First-principles data

* Ag (R-3m): r²SCAN+D3(BJ) volume 16.9 Å³/atom; vs experiment: Ag (Fm-3m): volume 16.87 Å³/atom (diffraction)